DFT results

crystal, space group, system, method, remark, result, measured
L12 Ni₃Ge, -, "Sb incorporated on the Ni sublattice, doped with 16.7% antimony", optB88-vdW, -, electronic density of states near the Fermi level (within about 0.4 eV) 0.607 states/eV per atom, -
YCuP (yttrium copper phosphide), -, "thin film exposing the (112̄0) face, film thickness ~8 Å, plane indexed on the ordered lattice, Au replacing the outermost Cu atoms", PBEsol, -, calculated VBM–CBM gap 0.00 eV, -
Y₂SnTe₄ (yttrium tin telluride), P1̄, "Pb incorporated on the Sn sublattice, substitution level 1/5", r²SCAN, -, lattice constant a 4.416 angstrom; length of lattice vector b 7.643 angstrom; c-axis lattice parameter 8.583 angstrom; ⟨d⟩ from the doped site to its 6 NNs 3.242 angstrom; relative change in mean atomic volume 0.536 %, -
Mg7 Se1 Te7 Zn1, Pmm2, -, HSE06, -, calculated VBM–CBM gap 2.67 eV, -
Ag-Cu compound AgCu₉, P4/m, -, PBEsol, -, ΔEf 0.04 eV atom⁻¹, -
S1 Se1 Sn1, P6₃mc, "neutral Se self-interstitial, supercell of 24 atoms", r²SCAN+D3(BJ), -, calculated largest gap near EF 0.444 eV; calculated ε(lowest unoccupied) − ε(highest occupied) 0.000 eV, "S1 Se1 Sn1 (alloy, P-3m1): band gap 1.59 eV (nanostructure, diffuse reflectance)"
F1 Li3 Te1, Pm3̄m, -, WC, -, incompressibility 45 GPa, -
Cd4 S4 Se3 Zn3, R3m, -, B3PW91, -, calculated largest gap near EF 2.078 eV; calculated ε(lowest unoccupied) − ε(highest occupied) 2.078 eV, -
Pt4Ag2Se3S3, P3m1, -, r²SCAN, -, S-wave velocity of the polycrystalline material 1.565 km s⁻¹; θD from the mean sound velocity 193.7 K, -
Ba-Mg-Au compound BaMgAu₂, R3̄m, "(101̄0) surface, 8.1 Å slab", HSE06, doubtful: it includes the strain energy of another functional's geometry, surface energy σ 0.74 J m⁻², -
Au-Ag-In-Sn compound Au₂Ag₇InSn₂, P3m1, "neutral N interstitial, supercell of 48 atoms", HSEsol, -, electronic density of states near the Fermi level (within about 0.4 eV) 0.249 states/eV per atom, -
delafossite LaCuO₂, -, "W incorporated on the Cu sublattice, substitution level 1/8", HSE06, "doubtful: differences from other cells or methods may come from unequal k-meshes, smearings or other settings", max. atomic spin moment ms 0.892 Bohr magnetons, -
Sr₂NiCu₃Si₂ (strontium nickel copper silicide), P3m1, -, MACE-MPA-0 (machine-learned potential), -, softest optical mode frequency at q = 0 (negative if unstable) 46.07 cm-1, -
Mg-La-Y compound MgLa₂Y, P4mm, "neutral La vacancy (next to 8 La and 4 Mg), supercell of 32 atoms", r²SCAN-L, -, electronic density of states near the Fermi level (within about 0.4 eV) 1.289 states/eV per atom, -
B3 C1 V3 (001) surface, Cmcm, 5.9 Å slab, HSEsol, -, calculated VBM–CBM gap 0.00 eV, -
Ti-Au-In compound TiAuIn, Cmcm, -, r²SCAN, -, incompressibility 127 GPa, -
baddeleyite-type titania, P2₁/c, "As incorporated on the Ti sublattice, doped with 12.5% arsenic", r²SCAN, -, max. atomic spin moment ms 0.213 Bohr magnetons, -
Zr-Ru-Rh compound Zr₃RuRh₂, P4/mmm, -, HLE17, -, electronic density of states near the Fermi level (within about 0.4 eV) 0.886 states/eV per atom, -
Zr4Zn3Al, P4/mmm, -, SevenNet-l3i5 (machine-learned potential), -, cell volume per atom 18.8 Å3/atom, -
Al1 As3 In3 Sb1, Pmm2, "neutral Al antisite on the Sb site, supercell of 32 atoms", DD-PBE0, "doubtful: a hybrid seldom loses a moment, so this one has probably kept a false state from its start", calculated ε(lowest unoccupied) − ε(highest occupied) 0.000 eV; cell spin magnetic moment 0.000 Bohr magnetons; max. atomic spin moment ms 0.000 Bohr magnetons, -
Cu2 S5 Sb2, -, "Cd incorporated on the Sb sublattice in a sheet, substitution level 1/8", HSE06, "doubtful: the cells may differ in a second way, such as a distortion that only some of them made, so their differences needn't come from the stated change", electronic density of states near the Fermi level (within about 0.4 eV) 0.262 states/eV per atom, -
Mn4RhCo3, I4/mmm, "neutral Co-on-Rh antisite, 32-atom cell", r²SCAN, -, average nearest-neighbor outward relaxation at the defect site -0.054 angstrom; greatest distance moved by any host atom 0.055 angstrom, -
Co₅Ge₃ (cobalt germanide), P6₃/mcm, "(101̄1) surface, 5.6 Å slab", HSE06, -, net magnetic moment μ 1.09 μB/atom, -
Sc-Ru-Ir compound Sc₃Ru₂Ir, P3̄m1, "(101̄0) surface, 11.7 Å slab", r²SCAN, -, WF 3.71 eV, -